Computed values

Compound, Symmetry, System, experiment, Method, Remark, Result
Ba3 O1 S2, P-3m1, "neutral V_Ba (next to 3 O and 3 S), periodic cell with 24 atoms", -, DFT-PBEsol, -, calculated maximum bandgap in the neighbourhood of the Fermi energy 2.161 eV; calculated occupied-unoccupied gap 0.000 eV
BaIn2O4, Fd-3m, "neutral Ba vacancy, 28-atom cell", "undoped BaIn2O4 (monoclinic, P21/c): band gap = 2.8 eV (powder, diffuse reflectance)", DFT-PBEsol, -, calculated maximum bandgap in the neighbourhood of the Fermi energy 1.404 eV; calculated occupied-unoccupied gap 0.000 eV
Ca2MnSnSe4, P2/m, "neutral Sn-on-Se antisite (next to 3 Ca, 1 Mn and 2 Sn), 32-atom cell", -, r2SCAN+rVV10, "doubtful: the run may have ended in a false, metastable or unconverged electronic or spin state", calculated maximum bandgap in the neighbourhood of the Fermi energy 0.481 eV; calculated occupied-unoccupied gap 0.135 eV
ordered Mg0.375Cd0.375Zn0.25O, Amm2, "neutral Zn_Mg (site 2 of 3), periodic cell with 32 atoms", -, DD-r2SCANH, -, calculated maximum bandgap in the neighbourhood of the Fermi energy 2.864 eV; calculated occupied-unoccupied gap 2.864 eV
I6 K2 Na1 Y1, R3, "S_I (site 2 of 2), on 1 of 18 sublattice sites", -, DFT-HSE06, -, calculated maximum bandgap in the neighbourhood of the Fermi energy 2.638 eV; calculated occupied-unoccupied gap 1.760 eV; total spin magnetic moment of the cell 1 μB; maximum site-projected spin moment 0.662 μB
Ba2NbN3, C2/c, -, -, r2SCAN+D3(BJ)-ATM, -, calculated maximum bandgap in the neighbourhood of the Fermi energy 2.323 eV; calculated occupied-unoccupied gap 2.323 eV
hexagonal InGaO3, -, "P_In, on 1 of 8 sublattice sites", "undoped InGaO3 (β-Ga2O3 type, C2/m): band gap = 3.3 eV (approximate)", DFT-r2SCAN, -, calculated maximum bandgap in the neighbourhood of the Fermi energy 0.983 eV; calculated occupied-unoccupied gap 0.847 eV
CdAs2, I4122, "Na substituting for Cd, 1 in 8", undoped CdAs2 (I4122): band gap = 1.0 eV (298 K), DFT-PBEsol, -, calculated maximum bandgap in the neighbourhood of the Fermi energy 0.422 eV; calculated occupied-unoccupied gap 0.000 eV
Se4 Sn1 Zr1, I-4, "Ga_Sn, on 1 of 5 sublattice sites", -, DFT-HSE06, -, calculated maximum bandgap in the neighbourhood of the Fermi energy 1.755 eV; calculated occupied-unoccupied gap 0.000 eV
wurtz-stannite Cu2HgSiS4, -, -, -, RS-DDH, -, calculated maximum bandgap in the neighbourhood of the Fermi energy 1.365 eV; calculated occupied-unoccupied gap 1.365 eV
rhenium triiodide (ReI3), P21/m, "Cl_I (site 3 of 6), on 1 of 18 sublattice sites", -, SOGGA, -, calculated maximum bandgap in the neighbourhood of the Fermi energy 0.880 eV; calculated occupied-unoccupied gap 0.880 eV
Zr2Ni2GaSb, Fdd2, "Sc substituting for Zr, 1 in 8", -, DFT-HSE06, -, calculated maximum bandgap in the neighbourhood of the Fermi energy 0.567 eV; calculated occupied-unoccupied gap 0.000 eV